Q: What does PBE give for HfTi3O8 (P-4m2)?
A: The average volume per atom is 12.3 Å^3/atom.

Task: estimate the WC result for Ni3Ag3Sn2 (Pm).
Answer: average volume per atom 15.6 Å^3/atom

Task: estimate the LAK result for Ni3Sn2Bi2 (C2/m) (remark: doubtful: it includes the strain energy of another functional's geometry).
Answer: formation energy 0.19 eV per atom

Q: What does PBE give for Ba3ZrSn2O9 (P4/mmm) (-1.2% (001) biaxial strain)?
A: The static εr is 30.2.

Q: What does PBEsol give for TiNbO4 (Pmn21) (remark: doubtful)?
A: The near-Fermi-level density of states (DOS, window half-width ≈ 0.4 eV) is 0.444 states/eV per atom.

Q: What does PBEsol give for GeSb2Se2Te2 (Imm2)?
A: The average volume per atom is 29.7 Å^3/atom.

Q: What does MACE-MPA-0 (machine-learned potential) give for YScNb2O8 (P2) (-0.75% biaxial strain in the (001) plane)?
A: The average volume per atom is 12.5 Å^3/atom.

Task: estimate the r2SCAN+rVV10 result for Na2CoSnO4 (C2/m) (-1% (001) biaxial strain) (remark: doubtful).
Answer: direction-averaged hole mass mh (harmonic mean) 5.804 m₀

Task: estimate the MACE-MPA-0+D3(BJ) (machine-learned potential) result for 3C-SiC (F-43m) (-1% (001) biaxial strain).
Answer: wavenumber of the lowest-lying optical phonon at the Brillouin zone centre (negative if imaginary) 769.8 cm⁻¹

Task: estimate the PBE result for SnSiGe (Cm).
Answer: lattice parameter a 13.89 Å, lattice parameter b 4.206 Å, unit cell dimension c 5.972 Å, ρ 4.615 g/cc, mean nearest-neighbour distance 2.497 Å and ∠(a, c) of the conventional cell 115.1 degrees

Q: What does LDA give for RhCuAl4 (P4/mmm) (under 5 GPa pressure)?
A: The near-Fermi-level density of states (DOS, window half-width ≈ 0.2 eV) is 0.452 states/eV per atom.

Q: What does LDA give for MgGeO2 (Amm2) (under 5 GPa pressure)?
A: The average volume per atom is 10.8 Å^3/atom.

Q: What does SCAN give for Pd4Al3Ge (R3)?
A: The near-Fermi-level density of states (DOS, window half-width ≈ 0.2 eV) is 0.199 states/eV per atom.

Q: What does PBEsol give for AuNiSe2 (Amm2) (under 4.5 GPa pressure)?
A: The longest Se bond length in the first coordination shell is 2.516 Å and the ΔV/V0 is -6.009 %.

Task: estimate the PET-OMAD-S (machine-learned potential) result for Mg2AsI (R3m) (+1.5% (0001) biaxial strain).
Answer: average volume per atom 31.8 Å^3/atom

Q: What does PBE+D3(BJ) give for TaWMo2Se8 (Pmm2) (+2% (010) biaxial strain)?
A: The lattice parameter a is 3.384 Å, the lattice parameter b is 12.54 Å, the unit cell dimension c is 5.869 Å, the ρ is 7.926 g/cc, the mean nearest-neighbour distance is 2.554 Å and the shortest Ta–X distance (X in the first shell) is 2.578 Å.

Task: estimate the PBE result for Cr3S4-type Fe3Se4 (spin polarisation off).
Answer: average volume per atom 15.8 Å^3/atom
In experiments on Fe3Se4 (C2/m), the volume is 17.70 Å³/atom (diffraction).

Task: estimate the PBEsol result for LiGaS2 (P3m1).
Answer: formation energy -0.92 eV per atom

Task: estimate the PBEsol result for Cr2O3 (R-3c) (+0.5% biaxial strain in the (11-20) plane) (remark: doubtful: the result may have an error that comes from the set-up or the analysis).
Answer: electron effective mass m* 1.65 m₀

Q: What does HSE06@PBE give for NaBaZrBiO6 (I-4m2)?
A: The calculated VBM–CBM gap is 2.80 eV.

Task: estimate the MACE-MPA-0 (machine-learned potential) result for epsilon-Ti2N (ε_[100] = +3%, uniaxial).
Answer: wavenumber of the lowest-lying optical phonon at the Brillouin zone centre (negative if imaginary) 89.62 cm⁻¹

Q: What does PBE+U give for melilite-type K2CoV2O7?
A: The formation energy is -2.28 eV per atom.

Task: estimate the optB88-vdW result for Sn2Pd (I4/mmm) (using the Bi2Pd cell parameters).
Answer: near-Fermi-level density of states (DOS, window half-width ≈ 0.2 eV) 0.544 states/eV per atom and average vF 7.275 10⁵ m/s

Q: What does PET-OMat-S (machine-learned potential) give for BaSrTi2O6 (Fm-3m) (ε_[111] = -4.5%, uniaxial)?
A: The energy difference ΔE with respect to the unstrained lattice is 23.94 meV atom⁻¹ and the uniaxial tensile stress (negative in compression) is -13.63 GPa.

Task: estimate the PBE0 result for wurtzite InP (P63mc).
Answer: calculated VBM–CBM gap 2.31 eV
Experimentally, InP (P63mc) has a band gap of 1.42 eV (nanostructure, 300 K, photoluminescence).

Q: What does r2SCAN give for InGaNAs (P3m1) (remark: doubtful)?
A: The average vF is 3.409 10⁵ m/s.

Q: What does PBE give for Co5Cu3 (P-6m2) (-1.2% (0001) biaxial strain)?
A: The lattice parameter a is 2.485 Å, the unit cell dimension c is 16.70 Å, the ρ is 9.025 g/cc, the mean nearest-neighbour distance is 2.474 Å, the shortest Cu–X distance (X in the first shell) is 2.485 Å and the longest Cu bond length in the first coordination shell is 2.597 Å.

Q: What does MACE-MPA-0 (machine-learned potential) give for Ni2InAl (P4/mmm)?
A: The Voigt–Reuss–Hill shear modulus is 47.25 GPa, the Young's modulus (Voigt–Reuss–Hill average) is 127.9 GPa, the C11 is 233.8 GPa, the C12 is 66.61 GPa, the C13 is 134.7 GPa and the C33 is 165.9 GPa.

Q: What does WC give for Sc6InN7 (Immm)?
A: The calculated VBM–CBM gap is 0.29 eV.

Q: What does r2SCAN give for C15 ScIr2 (Fd-3m)?
A: The VRH Poisson's ratio is 0.302, the isotropic aggregate VP is 5.146 km/s, the transverse elastic wave velocity in the polycrystal is 2.739 km/s and the ΘD (elastic) is 357.1 K.

Task: estimate the PBEsol result for CaCl2-type CaBr2 (Pnnm) (remark: doubtful).
Answer: direction-averaged hole mass mh (harmonic mean) 0.884 m₀

Q: What does MACE-MPA-0 (machine-learned potential) give for HgZn3S3Se (P3m1) (ε_[1-100] = +3%, uniaxial)?
A: The energy difference ΔE with respect to the unstrained lattice is 4.103 meV atom⁻¹ and the uniaxial tensile stress (negative in compression) is 1.952 GPa.